PET-MAD-S 1.6 (machine-learned potential) predicts that orthorhombic intermetallic NbPt (space group #38) (ε_[001] = +1%, uniaxial) has a volume of 16.7 Å³ per atom.
TM predicts that rock-salt TiC (space group Fm-3m) (+1.5% uniaxial strain along [001]) has a volume of 10.2 Å³ per atom. When unstrained TiC (Fm-3m) is measured, the volume is 10.13 Å³/atom (diffraction).
TPSS gives rhombohedral intermetallic SnCu (space group #166) a volume of 18.5 Å³ per atom. As measured, SnCu (P63/mmc) has a volume of 19.33 Å³/atom (diffraction).
PET-OMAD-S (machine-learned potential) predicts that triclinic Sn3As2SeS5 (space group #1) ((010) plane strained biaxially by -1%) has a volume of 24.7 Å³ per atom.